{"formula": "KAgO", "sg": "P4/nmm", "experiment": "KAgO (I-4m2): volume 22.34 Å³/atom (diffraction)", "xc": "r2SCAN meta-GGA", "average volume per atom [Å³/atom]": 17.1}
{"formula": "GaSiCN", "sg": "P3m1", "xc": "DD-RSH-CAM", "calculated E_gap [eV]": 4.43}
{"formula": "AuRb₂Cl", "sg": "#63", "case": "+2.4% uniaxial strain along [010]", "xc": "TM", "E_strained − E_unstrained [meV per atom]": 1.501, "uniaxial stress (tension positive) [GPa]": 0.576}
{"formula": "LuSbBr₆", "sg": "#5", "xc": "rVV10", "remark": "without LO-TO splitting", "top zone-centre optical mode [cm⁻¹]": 181}
{"formula": "La₃PAs₂", "sg": "#71", "xc": "GGA-PBEsol", "average volume per atom [Å³/atom]": 27.9}
{"formula": "KNa2MgH5", "sg": "Immm", "xc": "r²SCAN+D4", "remark": "without LO-TO splitting", "top zone-centre optical mode [cm⁻¹]": 1449}
{"formula": "RbPbI3", "sg": "I4/mcm", "xc": "HSE06 hybrid DFT", "calculated E_gap [eV]": 2.10}
{"formula": "TiHf₂GeC₄", "sg": "#156", "xc": "MACE-MPA-0+D3(BJ) (machine-learned potential)", "remark": "doubtful: it relaxed to a cell whose proportions differ from the given one's by over 8%; without LO-TO splitting", "top zone-centre optical mode [cm⁻¹]": 631}
{"formula": "ordered Sn₀.₂Ge₀.₇Si₀.₁", "sg": "#8", "xc": "MACE-MPA-0 (machine-learned potential)", "compression modulus [GPa]": 63}
{"formula": "ordered Cs₀.₈Li₀.₂I", "sg": "#166", "xc": "GGA-PBEsol", "average volume per atom [Å³/atom]": 48.7}
{"formula": "ordered In₀.₅Al₀.₅Sb", "sg": "#123", "xc": "r2SCAN meta-GGA", "remark": "doubtful: it relaxed to a cell whose proportions differ from the given one's by over 8%", "ρλ perpendicular to the c-axis [10⁻¹⁶ Ω m²]": 9.025, "(ρλ)_c [10⁻¹⁶ Ω m²]": 13.97}
{"formula": "ordered Cd₀.₅Zn₀.₅Al₀.₅In₁.₅O₄", "sg": "#160", "xc": "SevenNet-l3i5 (machine-learned potential)", "frequency of the highest optical mode at Γ in the computed cell [cm⁻¹]": 636.9}
{"formula": "Ge₂Si₃C₃", "sg": "#156", "case": "+3% shear strain between [11-20] and [1-100]", "xc": "GGA-PBEsol", "lowest zone-centre optic mode frequency (negative when imaginary) [cm⁻¹]": 44.07}
{"formula": "Bi₂Sr₃", "sg": "#164", "xc": "GGA-PBEsol", "calculated E_gap [eV]": 0.19}
{"formula": "In₃Sc₆CdMg₂", "sg": "#12", "case": "+2.4% biaxial strain in the (100) plane", "xc": "WC", "electronic density of states near the Fermi level (within about 0.4 eV) [states/eV per atom]": 0.918}
{"formula": "Al₂AgTi", "sg": "#99", "xc": "GGA-PBEsol", "lowest zone-centre optic mode frequency (negative when imaginary) [cm⁻¹]": 115.4}
{"formula": "β-AuSe", "case": "+1.5% uniaxial strain along [001]", "xc": "r²SCAN+D3(BJ)", "longest Se–X distance (X = first-shell neighbor) [Å]": 2.499}
{"formula": "MgRh₅", "sg": "#65", "xc": "HSE06 hybrid DFT", "heat of formation [eV per atom]": -0.17}
{"formula": "InFrO₂", "sg": "#122", "xc": "GGA-PBEsol", "lowest zone-centre optic mode frequency (negative when imaginary) [cm⁻¹]": 57.15, "ε∞ (isotropic average)": 4.217, "direction-averaged n(0)": 2.054, "double refraction (ne − no)": -0.049}
{"formula": "NiCo₃", "sg": "#221", "case": "at 1.5 GPa", "xc": "revTPSS", "average volume per atom [Å³/atom]": 10.4}
{"formula": "Zn₂NiSi", "sg": "#139", "case": "on the lattice of NiCu2Si", "xc": "PBEsol+DMFT", "largest paramagnetic-state d-shell local moment at long times [Bohr magnetons]": 0.050, "maximum equal-time d-shell moment [Bohr magnetons]": 0.904, "quasiparticle mass renormalisation": 1.079}
{"formula": "Bi₃AuCu₂Ba₆", "sg": "#71", "xc": "HISS", "calculated smallest valence-to-conduction band gap at the same k-point [eV]": 0.853, "hole effective mass (harmonic mean over directions) [m_0]": 0.298}
{"formula": "Tl4InBr3I2", "sg": "C2/m", "xc": "r²SCAN+SOC", "average volume per atom [Å³/atom]": 39.4}
{"formula": "GaSnAgF₆", "sg": "#149", "xc": "DFT-LDA", "average volume per atom [Å³/atom]": 14.4}